{"compound": "Pb₂MgBr₆", "space_group": "P3̄m1", "method": "PET-OMAD-S (machine-learned potential)", "remark": "without LO-TO splitting", "maximum zone-center phonon frequency (no LO-TO splitting) [cm⁻¹]": 281}
{"compound": "Ge2SSe3", "system": "sheet", "method": "DFT (PBE)", "N(E) within ~0.2 eV of E_F [states/eV per atom]": 0.206}
{"compound": "Na6CdBr8", "space_group": "Fm-3m", "method": "PBE+D3", "ν_H": 0.258, "speed of sound (longitudinal, polycrystalline) [km s⁻¹]": 3.014, "shear sound speed (polycrystalline) [km s⁻¹]": 1.721, "Debye temperature from elastic constants [K]": 188.0}
{"compound": "h-ScN", "space_group": "P63/mmc", "system": "started as wurtzite", "method": "r2SCAN meta-GGA", "remark": "doubtful: it includes the strain energy of another functional's geometry", "total energy with respect to the NaCl-type structure [meV atom⁻¹]": 121.1}
{"compound": "Ta₃Mo₂CrN₆", "space_group": "C2/m", "system": "biaxial ε_∥ = -0.75%, (001) plane", "method": "PET-OMat-S (machine-learned potential)", "mean atomic volume [Å3/atom]": 10.1}
{"compound": "SrCaHfRuO6", "space_group": "F-43m", "method": "DFT (PBEsol)", "net magnetic moment μ [μB/atom]": 0.20}
{"compound": "In₃GaS₄", "space_group": "I422", "system": "under an applied pressure of 0.5 GPa", "method": "HSEsol", "calculated E_g (direct) [eV]": 0.645}
{"compound": "V₂S₃Se", "system": "2D slab, ε_biax = +2% in plane", "method": "HSEsol", "remark": "doubtful: the run may have ended in a false, metastable or unconverged electronic or spin state", "calculated band gap E_g [eV]": 0.65}
{"compound": "zinc-blende SiGe", "space_group": "F-43m", "system": "+1.5% biaxial strain in the (001) plane, other dimensions held", "method": "WC", "calculated band gap E_g [eV]": 0.41, "lab value": "Si0.5Ge0.5 (alloy, amorphous): optical gap 1.43 eV (film, hydrogenated a-Si,Ge:H, about 50 at.% Ge, magnetron sputtered, Tauc plot)"}
{"compound": "Mg₂AsI", "space_group": "R3m", "method": "DFT (PBE)", "calculated band gap E_g [eV]": 0.73}
{"compound": "B2 CoFe", "space_group": "Pm3̄m", "system": "biaxially strained by -3.6% in the (001) plane, cell otherwise fixed", "method": "r2SCAN meta-GGA", "net magnetic moment μ [μB/atom]": 2.32, "lab value": "unstrained CoFe (Pm-3m): saturation moment per atom 2.4 μB (nearly complete atomic order)"}
{"compound": "B32 LiAl", "system": "biaxial ε_∥ = +1%, (111) plane", "method": "DFT (PBEsol)", "remark": "without LO-TO splitting", "maximum zone-center phonon frequency (no LO-TO splitting) [cm⁻¹]": 374}
{"compound": "Fe2CoPd", "space_group": "R-3m", "method": "PET-OMat-S (machine-learned potential)", "ΔE_f [eV atom⁻¹]": 0.06}
{"compound": "BaSrHfTiO₆", "space_group": "Pmm2", "method": "DFT (PBEsol)", "mean atomic volume [Å3/atom]": 13.3}
{"compound": "FeBiI", "space_group": "Pmn21", "method": "DFT (PBEsol)", "mean atomic volume [Å3/atom]": 23.7}
{"compound": "ZrTiN₂", "space_group": "P6̄m2", "method": "AM05", "remark": "doubtful", "average Fermi velocity [10⁵ m/s]": 4.451}
{"compound": "CoNiAl₂", "space_group": "P4/mmm", "method": "PET-OMat-S (machine-learned potential)", "mean atomic volume [Å3/atom]": 11.8}
{"compound": "Sn2CGe", "space_group": "P3m1", "method": "DFT (PBEsol)", "elastic stiffness c13 [GPa]": 48.43, "elastic stiffness c33 [GPa]": 156.9, "elastic stiffness c44 [GPa]": 31.33, "ν_H": 0.312, "Vickers hardness H_V from an empirical formula [GPa]": 4.796, "speed of sound (longitudinal, polycrystalline) [km s⁻¹]": 4.349}
{"compound": "Y2InGaO6", "space_group": "R3", "method": "rSCAN", "electron band mass [m_e]": 0.37}
{"compound": "InGaAlSb₃", "space_group": "P3m1", "method": "PET-OMat-S (machine-learned potential)", "VRH shear modulus G [GPa]": 22.55, "Hill-averaged Young's modulus [GPa]": 57.42, "elastic stiffness c11 [GPa]": 75.29, "elastic stiffness c12 [GPa]": 27.10, "elastic stiffness c13 [GPa]": 22.83, "elastic stiffness c33 [GPa]": 83.67}
{"compound": "In₂BP₂As", "space_group": "I4̄m2", "method": "DFT (PBEsol)", "VRH shear modulus G [GPa]": 32.32, "Hill-averaged Young's modulus [GPa]": 85.43, "elastic stiffness c11 [GPa]": 119.2, "elastic stiffness c12 [GPa]": 49.72, "elastic stiffness c13 [GPa]": 61.56, "elastic stiffness c33 [GPa]": 139.3}
{"compound": "BaPO₃", "space_group": "P2₁/c", "method": "DFT (PBEsol)", "shortest Ba nearest-neighbour distance [Å]": 2.699, "longest center-to-vertex distance in the Ba coordination polyhedron [Å]": 2.989}
{"compound": "tetragonal rutile SnO₂", "system": "relaxed from the Pnnm structure", "method": "rigid-ion Morse (force field)", "VRH shear modulus G [GPa]": 116.7, "Hill-averaged Young's modulus [GPa]": 296.2, "elastic stiffness c11 [GPa]": 302.2, "elastic stiffness c12 [GPa]": 188.1, "elastic stiffness c13 [GPa]": 131.4, "elastic stiffness c33 [GPa]": 421.6, "lab value": "shear modulus 101.8 GPa (rutile), Young's modulus 263 GPa (298 K), C11 261.7 GPa (cassiterite (rutile structure), 298 K), C12 177.2 GPa (single crystal), C13 155.5 GPa (cassiterite (rutile structure), 298 K), C33 449.6 GPa (single crystal)"}
{"compound": "AlGaCO", "space_group": "R3m", "system": "at 10 GPa", "method": "DFT (PBEsol)", "remark": "without LO-TO splitting", "maximum zone-center phonon frequency (no LO-TO splitting) [cm⁻¹]": 739}
{"compound": "GeSi₄C₄Sn", "space_group": "P3m1", "system": "biaxial ε_∥ = +1.5%, (0001) plane", "method": "GFN1-xTB (tight binding)", "mean atomic volume [Å3/atom]": 13.9}
{"compound": "FeNiP₂Br₂", "space_group": "Pm", "method": "DFT (PBEsol)", "lattice parameter a [Å]": 5.276, "unit-cell edge length b [Å]": 3.387, "c-axis lattice parameter [Å]": 5.610, "calculated density [g/cm^3]": 5.580, "mean nearest-neighbor separation [Å]": 2.254, "lattice angle β of the conventional cell [°]": 93.21}
{"compound": "rock-salt ZnO", "space_group": "Fm3̄m", "method": "rigid-ion Morse (force field)", "speed of sound (longitudinal, polycrystalline) [km s⁻¹]": 6.784, "shear sound speed (polycrystalline) [km s⁻¹]": 3.912, "Debye temperature from elastic constants [K]": 620.4, "lab value": "ZnO (ZnO structure, P63mc): transverse speed of sound 2.8 km/s (polycrystal); ZnO (hexagonal, point group 6mm, P63mc): longitudinal speed of sound 6400 m/s, or 6.4 km/s (single crystal, extensional mode); ZnO (wurtzite, P63mc): Debye temperature 416 K (extrapolated to 0 K)"}
{"compound": "Se", "space_group": "P3₁21", "method": "r2SCAN meta-GGA", "remark": "doubtful: it relaxed to a cell whose proportions differ from the given one's by over 8%", "calculated band gap E_g [eV]": 1.28, "lab value": "band gap 1.8 eV (grey (trigonal))"}
{"compound": "SrCaTi2O6", "space_group": "Fm-3m", "method": "MACE-MPA-0 (machine-learned potential)", "ΔE_f [eV atom⁻¹]": -3.26}
{"compound": "BaSrZr2O6", "space_group": "Imm2", "system": "-1% biaxial strain in the (010) plane", "method": "DFT (PBEsol)", "lattice parameter a [Å]": 5.802, "unit-cell edge length b [Å]": 8.289, "c-axis lattice parameter [Å]": 5.816, "calculated density [g/cm^3]": 5.978, "mean nearest-neighbor separation [Å]": 2.177, "shortest Ba nearest-neighbour distance [Å]": 2.628}
{"compound": "Hf₂N₂O", "space_group": "I4/mmm", "system": "under an applied pressure of 4.5 GPa", "method": "DFT (PBEsol)", "lattice parameter a [Å]": 3.927, "c-axis lattice parameter [Å]": 10.76, "calculated density [g/cm^3]": 8.030, "mean nearest-neighbor separation [Å]": 1.997}
{"compound": "W₂GeSi₃", "space_group": "Cm", "method": "r2SCAN meta-GGA", "mean atomic volume [Å3/atom]": 13.8}